Computed values

We ran DFT (r2SCAN) on Zr3SiO8 (Amm2) and found that its electron effective mass m* is 1.36 m0.

We ran DFT (PBEsol) on ordered ZnS0.625Se0.375 (P3m1) and found that its elastic stiffness constant C13 is 43.36 GPa, its elastic stiffness constant C33 is 135.3 GPa, its elastic stiffness constant C44 is 27.40 GPa, its ν_H is 0.308, its v_L (polycrystal) is 4.967 km s⁻¹ and its shear sound speed (polycrystalline) is 2.615 km s⁻¹.

When a sheet of WS2 (+6% uniaxial strain along a shortest lattice vector, other dimensions held) is calculated with DFT (PBEsol), the N(E) within ~0.2 eV of E_F is 0.357 states/eV per atom, the strain-induced change in total energy is 32.67 meV/atom and the uniaxial stress as force per unit width (positive for tension) is 5.215 N/m.

We ran DFT (PBEsol) on lonsdaleite Ge and found that its cell volume per atom is 23.0 Å³ per atom. Measurements on Ge (Fd-3m) find a volume of 22.63 Å³/atom (298 K, diffraction).

We ran MACE-MPA-0+D3(BJ) (machine-learned potential) on GaAl2B2As5 (Imm2) and found that its modulus of rigidity (Hill average) is 39.19 GPa, its E_Hill is 102.7 GPa, its ν_H is 0.311, its calculated Vickers hardness (empirical relation) is 5.917 GPa, its v_L (polycrystal) is 5.565 km s⁻¹ and its shear sound speed (polycrystalline) is 2.915 km s⁻¹.

We ran DFT (PBEsol) on PdSi (Pmmn) (under 1.5 GPa pressure) and found that its mass density is 8.065 g/cc, its mean nearest-neighbour distance is 2.456 Å and its minimum distance from Pd to any other atom is 2.456 Å. When PdSi (MnP type, Pnma) at ambient pressure is measured, the density is 7.62 g/cm³ (X-ray density).

We ran DFT (PBE) on GaAl2AsSb2 (P3m1) and found that its cell parameter a is 4.282 Å, its unit cell dimension c is 10.51 Å, its mass density is 4.397 g/cc and its mean nearest-neighbour distance is 2.590 Å.

We ran rVV10 on ordered TaGe0.5Sn0.5 (P3m1) and found that its N(E) within ~0.2 eV of E_F is 0.533 states/eV per atom and its avg. Fermi velocity v_F is 4.394 10⁵ m/s.

When a sheet of SnS is calculated with hybrid DFT (HSE06), the computed smallest direct gap is 1.963 eV.

When TaNbW2 (F-43m) (at 3 GPa) is calculated with PET-OMAD-S (machine-learned potential), the lowest zone-center optical phonon frequency (negative if imaginary) is 149.4 cm^-1.

When Ga8FeLa2 (P4/mmm) is calculated with DFT (PBE), the net spin moment is 0.00 μB/atom.

When Os2ReYSi2 (Cmmm) (under 3 GPa pressure) is calculated with optB86b-vdW, the cell volume per atom is 16.2 Å³ per atom.

When PdS2 (P63/mmc) is calculated with DFT (PBEsol), the computed band gap E_g is 0.00 eV. In experiments on PdS2 (Pbca), the band gap is 0.8 eV (powder, upper end of quoted experimental range 0.7-0.8 eV).

We ran DFT (PBEsol) on Fe9CoPd2 (P4/mmm) and found that its cell volume per atom is 11.9 Å³ per atom.

We ran DFT (PBE) on a sheet of Mo3S5Te (remark: doubtful) and found that its CBM depth below vacuum is 4.88 eV.

We ran DFT (PBEsol) on cristobalite-type GeO2 (P41212) (remark: without LO-TO splitting) and found that its highest optical phonon frequency at Γ is 908 cm^-1. As measured, GeO2 (rutile, P42/mnm) has a highest zone-centre phonon of 870 cm⁻¹ (B2g Raman).

When PtK2C2 (P-3m1) (-1% isotropic strain within the (0001) plane) is calculated with DFT (PBEsol) (remark: doubtful: the differences between the cells may be largely numerical noise or rounding), the electron effective mass m* is 0.24 m0.

When ZrSiO4 (I41/amd) (-1.5% isotropic strain within the (100) plane) is calculated with DFT (PBE), the electron effective mass m* is 2.96 m0.

When L12 NbCo3 (Pm-3m) is calculated with MACE-MPA-0 (machine-learned potential), the bulk modulus B is 235 GPa.

We ran DFT (PBEsol) on β-NaS (P63/mmc) and found that its electron effective mass m* is 0.47 m0.

We ran DFT (r2SCAN) on SnTl2Cl6 (Fm-3m) and found that its mass density is 4.885 g/cc, its mean nearest-neighbour distance is 2.688 Å, its cell parameter a is 10.02 Å and its avg. NN distance at the Tl site (12 neighbors) is 3.544 Å. Experimentally, it has a = 9.99 Å (K2PtCl6 type (J1_1)).

We ran DFT-LDA on ordered Sn0.25Ge0.75Te (C2/m) and found that its modulus of rigidity (Hill average) is 40.00 GPa, its E_Hill is 96.12 GPa, its ν_H is 0.201, its v_L (polycrystal) is 4.034 km s⁻¹, its shear sound speed (polycrystalline) is 2.466 km s⁻¹ and its Debye temperature from elastic constants is 271.1 K. Measurements on Sn0.25Ge0.75Te (alloy, R3m) find a longitudinal speed of sound of 3 km/s (resonant ultrasound spectroscopy) and a transverse speed of sound of 1.6 km/s (resonant ultrasound spectroscopy). Measurements on Sn0.25Ge0.75Te (alloy, R3m) find a shear modulus of 16.5 GPa (resonant ultrasound spectroscopy at room temperature), a Young's modulus of 42.9 GPa (resonant ultrasound spectroscopy at room temperature) and a Poisson's ratio of 0.29 (resonant ultrasound spectroscopy at room temperature).

We ran rev-vdW-DF2 on a sheet of VRe2S4Se2 (ε_biax = +4% in plane) and found that its computed band gap E_g is 0.00 eV.

We ran DFT (PBEsol) on orthorhombic tridymite (SiO2) (C2221) (+4.5% strain along [010], no Poisson relaxation) and found that its static k value is 3.9. In experiments on unstrained SiO2 (phase not stated), the static permittivity is 3.9.

We ran PET-MAD-S 1.6 (machine-learned potential) on SnPbK2H6 (P4/mmm) (remark: without LO-TO splitting) and found that its highest optical phonon frequency at Γ is 960 cm^-1.

When V2ScAgO6 (P4/mmm) is calculated with DFT (PBEsol) (remark: doubtful), the net spin moment is 0.16 μB/atom.

When Al2AsSb (R3m) (+1.6% biaxial strain in the (10-10) plane) is calculated with DFT (PBE) (remark: without LO-TO splitting), the highest optical phonon frequency at Γ is 334 cm^-1.

When CdZn3S3Se (Pm) (+1.5% biaxial strain in the (001) plane) is calculated with HSE06@PBE, the computed band gap E_g is 2.62 eV.

When Au6Mn3Sr2 (C2/c) is calculated with DFT (PBE), the cell volume per atom is 21.2 Å³ per atom.

When NaCl-type BaTe (-4.5% strain applied along the [111] axis) is calculated with PW91+SOC, the computed band gap E_g is 1.19 eV.

When Cs3TiF7 (P4/mbm) (-2.4% biaxial strain in the (001) plane) is calculated with DFT (PBE), the ε_⊥ (normal to the (001) plane) is 2.168 %.

When rock-salt GeS is calculated with WC, the cell volume per atom is 19.4 Å³ per atom. In the lab, GeS (Pnma) shows a volume of 20.54 Å³/atom (diffraction).